First-principles data

[PBEsol] TiCrMo (Imma): B0 = 209 GPa
[PBEsol] MgAu2Al (No. 123): B0 = 115 GPa
[PBEsol] Pt (No. 194): B0 = 288 GPa [lab value: Pt (Fm-3m): bulk modulus = 288.4 GPa (extrapolated to 0 K)]
[PET-OMAD-S (machine-learned potential)] Ga4As3P (No. 8): B0 = 67 GPa
[PBEsol] TiTaWAl (Pmmm): B0 = 187 GPa
[PET-OMat-S (machine-learned potential)] Zr2TiIr2In3 (No. 38): B0 = 123 GPa
[PBEsol] SnPbAuCl7 (P1): B0 = 14 GPa
[PBEsol] W2NbC2Si (No. 38): B0 = 273 GPa
[PBEsol] LiLu2TaO6 (P21/c): B0 = 102 GPa
[PET-OMAD-S (machine-learned potential)] Hg2Zn2Se3Te (No. 6): B0 = 52 GPa
[PET-MAD-S 1.6 (machine-learned potential)] NaAgTe (F-43m): B0 = 33 GPa
[PBEsol] Cd3HgS2Te2 (R3m): B0 = 48 GPa
[PBEsol] Mg5ZnSe2Te4 (P3m1): B0 = 41 GPa
[PET-OMAD-S (machine-learned potential)] Cs2AgAs (No. 63): B0 = 19 GPa
[PBEsol] HfAuZn (No. 187): B0 = 144 GPa
[HSE06] Hf3TiC4 (No. 221): B0 = 249 GPa